wurtzite-derived MgGeN2, (010) facet, 13.3 Å thick film; DFT-PBE; theoretical Eg (direct): 2.248 eV [expt.: MgGeN2 (Pna21): band gap = 4.28 eV (film, optical transmittance)]